When Al₂GaAs₃ (space group P3m1, no. 156) is calculated with DFT-PBE, the calculated smallest valence-to-conduction band gap at the same k-point is 0.946 eV.

Measurements on AlN (P63mc) at ambient pressure find a shear modulus of 131 GPa (ceramic, average over several tests, plate impact tests), a Young's modulus of 340 GPa (ceramic, 98% AlN) and a C13 of 98.9 GPa (single crystal, ultrasonic pulse-echo). Measurements on AlN (hexagonal, P63mc) at ambient pressure find a C33 of 395 GPa (single crystal, 298 K). Measurements on AlN (wurtzite, P63mc) at ambient pressure find a C11 of 390 GPa and a C12 of 149 GPa (298 K). We ran PET-OMAD-S (machine-learned potential) on 2H-AlN (at 20 gigapascals) and found that its VRH shear modulus G is 112.3 GPa, its modulus of elasticity (Hill average) is 296.2 GPa, its C11 is 451.7 GPa, its C12 is 214.7 GPa, its C13 is 182.7 GPa and its C33 is 397.1 GPa.

As measured, SrSb2O6 (P-31m) has a volume of 14.35 Å³/atom (294 K, diffraction). We ran DFT (LDA) on PbSb2O6-type SrSb₂O₆ (space group P-31m, no. 162) and found that its mean atomic volume is 14.4 Å³ per atom.

When CsS₂ (space group I4/mmm, no. 139) is calculated with DFT-PBEsol, the formation energy per atom is -0.58 eV per atom.

We ran PET-OMAD-S (machine-learned potential) on rock-salt ScSb (space group Fm-3m, no. 225) (remark: without LO-TO splitting) and found that its maximum zone-center phonon frequency (no LO-TO splitting) is 214 cm^-1.

We ran r2SCAN+rVV10 on zinc-blende GaSb (ε_[001] = +2%, uniaxial) and found that its mean atomic volume is 28.7 Å³ per atom.

We ran DFT-r2SCAN on antiperovskite InTi₃C (at the lattice parameters of Ti₃AlC) and found that its room-temperature resistivity is 40.1 micro-ohm cm.

Experiment gives unstrained SiC (6H, P63mc) an electron mass of 0.61 m_e. We ran DFT-PBEsol on moissanite-6H (SiC) (ε_[0001] = +1.5%, uniaxial) (remark: doubtful) and found that its CBM effective mass is 0.64 m_0.

We ran DFT-PBEsol on AlGaInN₃ (space group P3m1, no. 156) (-2.4% (0001) biaxial strain) and found that its polycrystalline shear wave velocity is 3.732 km s⁻¹ and its Debye characteristic temperature from elastic data is 544.4 K.

When W₂Ti (space group I4/mmm, no. 139) is calculated with DFT-PBEsol, the C13 is 167.0 GPa, the C33 is 340.2 GPa, the C44 is 50.84 GPa, the ν_VRH is 0.370, the isotropic aggregate V_P is 4.623 km s⁻¹ and the polycrystalline shear wave velocity is 2.097 km s⁻¹.

When Ga2AlP2As (space group I-4m2) is calculated with revTPSS, the calculated smallest valence-to-conduction band gap at the same k-point is 1.514 eV.

When ordered K₀.₂₅Li₀.₇₅ (space group Fm-3m, no. 225) is calculated with DFT-PBEsol, the bulk elastic modulus is 9 GPa.

When cubic ZnTe ((001)-plane biaxial strain: +1.6%, cell clamped out of plane) is calculated with DFT-PBEsol, the mean NN distance is 2.654 Å, the d_min(Te–first shell) is 2.654 Å and the first-shell Te bond distance (max.) is 2.654 Å.

We ran GW (G₀W₀@PBE) on ordered Ge₀.₂₅Si₀.₇₅ (space group P3m1, no. 156) and found that its calculated smallest valence-to-conduction band gap at the same k-point is 1.289 eV.

We ran DFT (LDA) on ZrVC (space group R3m) and found that its density of states N(E) averaged over approximately E_F ± 0.2 eV is 0.808 states/eV per atom and its Fermi velocity averaged over the Fermi surface is 3.129 10⁵ m/s.

When NbTi3N4 (space group P4/mmm) (on the lattice of HfTi3N4) is calculated with DFT-PBE, the calculated band gap is 0.00 eV.

As measured, Sn (I41/amd) has a Young's modulus of 55 GPa (298 K). As measured, Sn (β (tetragonal), I41/amd) has a shear modulus of 20.6 GPa. We ran DFT-r2SCAN on bct Sn (space group I4/mmm, no. 139) and found that its density of states N(E) averaged over approximately E_F ± 0.2 eV is 0.497 states/eV per atom, its Fermi velocity averaged over the Fermi surface is 16.22 10⁵ m/s, its VRH shear modulus G is 5.26 GPa, its modulus of elasticity (Hill average) is 15.14 GPa, its C11 is 59.64 GPa and its C12 is 48.92 GPa.

When TiNbC2 (space group P4/mmm) (1 + 1 superlattice) is calculated with DFT-PBE, the mean atomic volume is 10.8 Å³ per atom.

When B₂NP (space group P-4m2, no. 115) is calculated with DFT (LDA), the CBM effective mass is 0.33 m_0.

We ran DFT-PBE on AlTi (space group Pnma, no. 62) (at the lattice parameters of TiSi) and found that its density of states N(E) averaged over approximately E_F ± 0.2 eV is 0.822 states/eV per atom.

We ran DFT-PBEsol on SnCN₂ (space group R-3m, no. 166) and found that its hole effective mass (harmonic mean over directions) is 0.330 m_0.

When NiAsS (space group P213) is calculated with DFT-PBEsol (remark: without LO-TO splitting), the maximum zone-center phonon frequency (no LO-TO splitting) is 329 cm^-1.

When Mg₂Ge (space group I4/mcm, no. 140) is calculated with DFT-PBE, the density of states N(E) averaged over approximately E_F ± 0.2 eV is 0.394 states/eV per atom.

We ran DFT-PBEsol on Mg2HgSeTe2 (space group I-4m2) (remark: doubtful) and found that its total (electronic + ionic) dielectric constant is 12.0.

Experimentally, RbCl (NaCl structure, Fm-3m) at ambient pressure has a band gap of 8.5 eV. When rock-salt RbCl (space group Fm-3m) (at 2 GPa) is calculated with SCAN, the calculated smallest valence-to-conduction band gap at the same k-point is 5.858 eV.

When CdF2 (Fm-3m) at ambient pressure is measured, the volume is 13.03 Å³/atom (diffraction). We ran DFT-PBEsol on cubic CdF₂ (at 6 gigapascals) and found that its mean atomic volume is 12.5 Å³ per atom.

In experiments on CdTe (F-43m) at ambient pressure, the hole mass is 0.72 mₑ (of the heavy hole). When zinc-blende CdTe (space group F-43m) (at 1 GPa) is calculated with PBE+D3, the hole effective mass (harmonic mean over directions) is 0.161 m_0.

When Al₂CuRu (space group P4/mmm, no. 123) is calculated with PET-OMAD-S (machine-learned potential), the lowest optical phonon frequency at Γ (imaginary shown as negative) is 148.2 cm^-1.

When InCu₂Au (space group P3m1, no. 156) (at the lattice parameters of AuAg₂In) is calculated with PW91, the density of states N(E) averaged over approximately E_F ± 0.2 eV is 0.301 states/eV per atom.

We ran DFT-PBEsol on TaWMoP3 (space group P-6) and found that its mean atomic volume is 14.6 Å³ per atom.

In the lab, PbSe (Fm-3m) shows a volume of 28.67 Å³/atom (298 K, diffraction). When clausthalite (PbSe) is calculated with DFT (LDA), the mean atomic volume is 27.5 Å³ per atom.

When AlP (F-43m) is measured, the bulk modulus is 95 GPa. When zinc-blende AlP is calculated with DFT-PBEsol, the bulk elastic modulus is 87 GPa.